Computed values

1. Al3Ge2Mn3Si (Amm2, No. 38): MACE-MPA-0 (machine-learned potential) transverse speed of sound in a polycrystal 3.731 km/s, elastic Debye temperature 527.5 K
2. Cd2S2SeTeZn2 (Ama2, No. 40): PET-OMat-S (machine-learned potential) transverse speed of sound in a polycrystal 2.034 km/s, elastic Debye temperature 228.1 K
3. CuTa (P21/m, No. 11): DFT (PBEsol) (remark: doubtful: it relaxed to a cell whose proportions differ from the given one's by over 8%) transverse speed of sound in a polycrystal 2.054 km/s, elastic Debye temperature 282.1 K
4. CrPd6Rh (P4/mmm, No. 123): r2SCAN meta-GGA (remark: not the ground state; doubtful) transverse speed of sound in a polycrystal 2.472 km/s, elastic Debye temperature 336.6 K
5. CrGa3 (I4/mmm, No. 139): DFT (PBEsol) (remark: not the ground state) transverse speed of sound in a polycrystal 2.727 km/s, elastic Debye temperature 373.1 K
6. Fe5Co2Ni (P42/mmc): MEAM (force field) transverse speed of sound in a polycrystal 2.943 km/s, elastic Debye temperature 434.6 K
7. IrMnNiTi (P42/mmc, No. 131): r2SCAN meta-GGA transverse speed of sound in a polycrystal 2.833 km/s, elastic Debye temperature 395.8 K
8. Cu2Se2SiTe2Zn (C2, No. 5): r2SCAN meta-GGA transverse speed of sound in a polycrystal 2.300 km/s, elastic Debye temperature 266.0 K
9. Bi4HfPt4Zr2 (Ama2, No. 40): MACE-MPA-0+D3(BJ) (machine-learned potential) transverse speed of sound in a polycrystal 1.766 km/s, elastic Debye temperature 203.7 K
10. PdTe (F-43m): r2SCAN meta-GGA transverse speed of sound in a polycrystal 0.687 km/s, elastic Debye temperature 78.03 K; vs measured: PdTe (NiAs-type hexagonal, P63/mmc): Debye temperature = 213 K (single crystal, calorimetric, low-temperature specific heat)
11. IrTa (Cmcm, No. 63): r2SCAN meta-GGA transverse speed of sound in a polycrystal 2.341 km/s, elastic Debye temperature 307.7 K
12. Ti2NbMo5 (P4/mmm): PET-OMAD-S (machine-learned potential) transverse speed of sound in a polycrystal 2.267 km/s, elastic Debye temperature 306.0 K